First-principles data

crystal & space group & case & functional & remark & result & experiment \\
\hline
Cs2Sr2PAs & P4mm & - & WC & - & calculated band gap 1.01 eV & - \\
TaMoRu₃Ag₃ & #187 & - & r²SCAN+D3(BJ) & - & energy of formation 0.31 eV per atom & - \\
Hg₆ZnS₂Se₅ & #160 & +3.38% [0001]/[11̄00] shear strain & PBEsol & - & lowest optical phonon at the zone centre (negative if imaginary) 13.97 cm⁻¹ & - \\
ordered Sn₀.₅Ge₂.₅N₄ & #216 & -0.8% (001) biaxial strain & PBEsol & without LO-TO splitting & top optical phonon 890 cm⁻¹ & - \\
SrCu₂ & #141 & - & PET-MAD-S 1.6 (machine-learned potential) & - & energy of formation -0.05 eV per atom & - \\
β-PbO₂ & - & -2.4% (100) biaxial strain & PET-OMAD-S (machine-learned potential) & - & volume 14.1 Å³ per atom & unstrained PbO2 (P42/mnm): volume 13.88 Å³/atom (diffraction) \\
alpha-O & - & - & r²SCAN+SOC & - & largest spin moment on one atom 0.832 μB; largest orbital moment on one atom, in size 0.001 μB & - \\
V4FeCo5Al2 & I4/mmm & - & PBEsol & - & volume 11.5 Å³ per atom & - \\